Simulation summary

Compound, Symmetry, System, Method, Remark, Result, measured
Al4PAs3, P-43m, -, PET-OMat-S (machine-learned potential), -, bulk modulus B0 71 GPa, -
orthorhombic ordered Mg0.25Cd0.75Se, #38, +3% uniaxial strain along [100], PBE, -, atomic volume 29.3 Å^3/atom, -
rhombohedral ordered KCl0.5Br0.5, #166, +1.6% biaxial strain in the (0001) plane, PBE, -, lattice parameter a 4.693 Å; c 22.33 Å; crystal density 2.264 g/cc; average nearest-neighbor distance ⟨dNN⟩ 3.263 Å; shortest Br–neighbor distance in the first coordination shell 3.337 Å; longest Br–X distance (X = first-shell neighbor) 3.337 Å, -
trigonal Si2CGe, #156, "-3.6% uniaxial strain along [0001], other dimensions held", r²SCAN, -, average nearest-neighbor distance ⟨dNN⟩ 2.011 Å; shortest C–neighbor distance in the first coordination shell 1.877 Å; longest C–X distance (X = first-shell neighbor) 2.052 Å, -
trigonal LiAg2H6, #150, -3% biaxial strain in the (10-10) plane, LDA, -, density of states within about 0.2 eV of the Fermi energy 0.112 states/eV per atom; energy relative to the unstrained structure 4.795 meV per atom; mean in-plane stress σ∥ (positive = tensile) -3.142 GPa, -
Nd2Fe4Co13, R3m, -, PBE, -, E_form -0.06 eV atom⁻¹, -
monoclinic Co2AgPd, #10, -, PET-OMat-S (machine-learned potential), -, isotropic shear modulus μ (Hill approximation) 57.62 GPa; Young's modulus (Voigt–Reuss–Hill average) 152.9 GPa; VRH Poisson's ratio 0.327; longitudinal sound velocity vl (polycrystalline) 4.751 km/s; transverse sound velocity vt of the polycrystalline aggregate 2.410 km/s; Debye temperature from elastic constants 334.5 K, -
rhombohedral RuCoSi4, #166, -, SevenNet-l3i5 (machine-learned potential), -, elastic stiffness c44 62.73 GPa; VRH Poisson's ratio 0.436; longitudinal sound velocity vl (polycrystalline) 5.832 km/s; transverse sound velocity vt of the polycrystalline aggregate 1.968 km/s; Debye temperature from elastic constants 278.0 K, -
hexagonal V3As2Se3, #189, -, PBEsol, not the ground state, total magnetic moment per atom 0.38 μB per atom, -
NaCl-type cerium monoxide, -, -1% biaxial strain in the (111) plane, PBEsol, -, average vF 1.972 10⁵ m/s; energy relative to the unstrained structure 2.588 meV per atom; mean in-plane stress σ∥ (positive = tensile) -2.476 GPa, -
Hf2CN, Pmmm, -, optB86b-vdW, -, density of states within about 0.4 eV of the Fermi energy 0.223 states/eV per atom, -
tetragonal perovskite PTO, -, "+2% biaxial strain in the (001) plane, other dimensions held", PBEsol, -, "lowest q = 0 optical phonon frequency ν_opt (minus sign if imaginary) 79.13 cm-1; relative permittivity εr (electronic contribution, averaged over directions) 7.018; isotropically averaged refractive index n(λ → ∞) 2.649; ne − no -0.099", "unstrained PbTiO3 (P4mm): electronic permittivity = 6.25, refractive index = 2.668 (ceramic, at 633 nm, 300 K, ellipsometry)"